Hg2Mg4SeTe5 in P3m1
functional: HSE06 hybrid DFT
calculated energy band gap: 1.0 eV

In2MgN4Zr in Pmm2
functional: BLYP
me*: 0.12 m₀

K2MnS2 in Ibam, +1.5% strain applied along the [100] axis
functional: DFT (PBEsol)
volume per atom: 26 Å³/atom
observed: unstrained K2MnS2 (Ibam): volume = 27.06 Å³/atom (diffraction)

Co4Fe5Ni in P2/m
functional: EAM (force field)
remark: doubtful
bulk modulus K: 175 GPa

HfS8Se2Sn4 in C2/m
functional: rev-vdW-DF2
me*: 0.93 m₀

Ta5Ti2 in I4/mmm, -3.6% (100) biaxial strain
functional: SG4
volume per atom: 17 Å³/atom

AsSbSeTe2, two-dimensional structure
functional: HSE06@PBE
remark: doubtful
electron affinity (EA): 4.6 eV

Co2HfSc2Zr2 in P1, -1% strain applied along the [100] axis
functional: DFT (PBEsol)
volume per atom: 19 Å³/atom

PdRb2S2 in Cmc21
functional: vdW-DF3-opt1
remark: doubtful
hole effective mass mh* harmonically averaged over directions: 1.717 m₀

B2S2O9 in C2, +1% biaxial strain in the (001) plane
functional: r2SCAN+D3(BJ)
hole effective mass mh* harmonically averaged over directions: 2.515 m₀
strain energy Es: 0.830 meV atom⁻¹
average in-plane stress (σxx + σyy)/2 (tensile > 0): 1.766 GPa

MgTi2B6 in P6/mmm
functional: r2SCAN meta-GGA
electronic DOS in a window of about ±0.2 eV centered on the Fermi energy: 0.195 states/eV per atom

N4SnY2Zn in Pm
functional: HSE06 hybrid DFT
me*: 0.16 m₀